{"compound": "orthorhombic Al7N2P3As2", "space_group": "Imm2", "system": "uniaxial [001] strain of +3%", "method": "PET-OMat-S (machine-learned potential)", "volume [Å³/atom]": 18.1}
{"compound": "monoclinic HfZrTi2Se8", "space_group": "Pm", "method": "GGA-PBE", "mean distance from the Se site to its first shell of neighbours [Å]": 2.682}
{"compound": "AgCuS", "space_group": "Cmcm", "method": "MACE-MPA-0+D3(BJ) (machine-learned potential)", "volume [Å³/atom]": 17.9, "experiment": "volume 18.00 Å³/atom (diffraction)"}
{"compound": "tetragonal CuTaCo2", "space_group": "P4/mmm", "system": "at the lattice parameters of TiTaCo2", "method": "r²SCAN+rVV10", "calculated band gap [eV]": 0.00}
{"compound": "Sn2CSi5", "space_group": "Cmm2", "method": "GGA-PBEsol", "longest distance from C to its first shell of neighbours [Å]": 1.981}
{"compound": "Ta3WC4", "space_group": "Pm-3m", "method": "MACE-MPA-0 (machine-learned potential)", "volume [Å³/atom]": 11.0}
{"compound": "orthorhombic Ir5PdGe2Si", "space_group": "Amm2", "method": "GGA-PBE", "remark": "doubtful: it includes the strain energy of another functional's geometry", "energy of formation [eV/atom]": -0.15}
{"compound": "rhombohedral SiGe", "space_group": "R-3m", "method": "optB88-vdW", "volume [Å³/atom]": 22.2}
{"compound": "orthorhombic Hg3PSb", "space_group": "Pmm2", "method": "GGA-PBEsol", "volume [Å³/atom]": 26.9}
{"compound": "trigonal Hf2V", "space_group": "P-3m1", "system": "-1% (0001) biaxial strain", "method": "PW91", "density of states within about 0.2 eV of the Fermi level [states/eV per atom]": 1.032}
{"compound": "cubic Na2MoO4", "method": "GGA-PBEsol", "static permittivity": 6.4, "experiment": "static permittivity 4.1 (α, ceramic, at 13.394 GHz, sintered at 660 °C)"}
{"compound": "trigonal TaMoS2Se2", "space_group": "P3m1", "system": "-4.5% (0001) biaxial strain, out-of-plane dimension fixed", "method": "PBE+D3(BJ)", "density of states within about 0.2 eV of the Fermi level [states/eV per atom]": 0.496, "energy relative to the unstrained cell [meV/atom]": 65.86, "mean in-plane stress, positive in tension [GPa]": -12.96}
{"compound": "cubic Hf3TiN4", "space_group": "Pm-3m", "method": "GGA-PBE", "volume [Å³/atom]": 11.3}
{"compound": "trigonal Mn2NCl", "space_group": "P3m1", "method": "GGA-PBE", "remark": "doubtful", "energy of formation [eV/atom]": -0.33}
{"compound": "tetragonal Ba2NbZrO6", "space_group": "P4/mmm", "method": "GGA-PBE", "energy of formation [eV/atom]": -3.06}
{"compound": "hexagonal TaZrSe2", "space_group": "P-6m2", "method": "GGA-PBE", "remark": "without LO-TO splitting", "top optical phonon [cm-1]": 281}
{"compound": "rhombohedral Sc2InAlO6", "space_group": "R3", "method": "MACE-MPA-0 (machine-learned potential)", "volume [Å³/atom]": 11.4}
{"compound": "tetragonal Hf3BC2", "space_group": "I4/mmm", "system": "pressurized to 12 GPa", "method": "PET-OMAD-S (machine-learned potential)", "volume [Å³/atom]": 12.1}
{"compound": "monoclinic Ga4S3Te3", "space_group": "C2/m", "method": "rVV10", "energy of formation [eV/atom]": -0.32}
{"compound": "rhombohedral WCuAl10", "space_group": "R-3", "method": "PET-OMat-S (machine-learned potential)", "remark": "without LO-TO splitting", "top optical phonon [cm-1]": 379}
{"compound": "orthorhombic Ga5AlP3As3", "space_group": "Pmm2", "system": "uniaxial [001] strain of +2%", "method": "GGA-PBEsol", "remark": "doubtful", "mean electron mass [m_e]": 0.16}
{"compound": "orthorhombic RuNbO4", "space_group": "Cmmm", "system": "+2.4% (100) biaxial strain", "method": "GGA-PBE", "calculated band gap [eV]": 0.00}
{"compound": "HfZr2TiSe8", "space_group": "P2/m", "system": "-0.5% biaxial strain in the (100) plane", "method": "r²SCAN+D3(BJ)", "volume [Å³/atom]": 24.3}
{"compound": "rhombohedral As2Te2S", "space_group": "R3m", "method": "PBE+D3(BJ)", "remark": "doubtful: the result may have an error that comes from the set-up or the analysis", "mean distance from the As site to its first shell of neighbours [Å]": 2.806}